Compound	Space group	Functional	Remark	Result	lab value
TaWC	P4/mmm	DFT-PBE	-	density ρ 16.09 g cm⁻³; signed distance to the hull of all other phases (positive above) 31 meV per atom; E_coh 8.51 eV/atom; N(E_F) 0.36 per eV per atom	-
HP3-SiS2	-	DFT-HSE06	-	computed band gap 4.20 eV	-
LiCaScF6	P-31c	DFT-r2SCAN	-	ΔE_f -4.00 eV/atom	-
Tl2Lu3AsTe4	R-3m	r²SCAN+rVV10	-	density ρ 8.24 g cm⁻³; signed distance to the hull of all other phases (positive above) 21 meV per atom; E_coh 4.38 eV/atom	-
CuAsCl	R-3m	DFT-HSE06	-	computed lowest direct bandgap 0.81 eV	-
RbFeTi2O6	Immm	DFT-r2SCAN	-	maximum atomic magnetic moment μ_max 3.77 μB; saturation magnetic polarisation J_s 0.00 T; E(lowest non-FM order) − E(FM) -108.7 meV per magnetic atom	-
LiScPb	P63/mmc	DFT-r2SCAN	-	net magnetic moment μ 0.00 μB/atom	-
BaFeMo2O8	P-3m1	DFT-r2SCAN	-	density ρ 4.22 g cm⁻³; signed distance to the hull of all other phases (positive above) 47 meV per atom; E_coh 5.69 eV/atom	-
ordered Ta2.5Nb0.5S2	Aem2	r²SCAN+rVV10	-	ΔE_f -0.89 eV/atom	-
FeMo3O6	Pc	r²SCAN+U	the magnetic order is undecided	maximum atomic magnetic moment μ_max 3.33 μB; saturation magnetic polarisation J_s 0.00 T; E(lowest non-FM order) − E(FM) -62.1 meV per magnetic atom	-
W2Ir6B	P-3m1	DFT-r2SCAN	-	net magnetic moment μ 0.00 μB/atom	-
ordered W0.25Mo0.75O3	Pm	DFT-r2SCAN	-	density ρ 5.31 g cm⁻³; signed distance to the hull of all other phases (positive above) 42 meV per atom; E_coh 5.77 eV/atom	-
MnNi2As	Fm-3m	DFT-r2SCAN	-	ΔE_f -0.18 eV/atom	-
BeB2C2	P-4n2	DFT-r2SCAN	-	ΔE_f 0.10 eV/atom	-
Li2CaGeO4	I-4	DFT-r2SCAN	-	atomic volume 12.3 Å³ per atom	Li2CaGeO4 (I-42m): volume = 10.89 Å³/atom (diffraction)
olivine-type LiInGeO4	-	DFT-r2SCAN	-	density ρ 5.25 g cm⁻³; signed distance to the hull of all other phases (positive above) -10 meV per atom; E_coh 4.72 eV/atom	-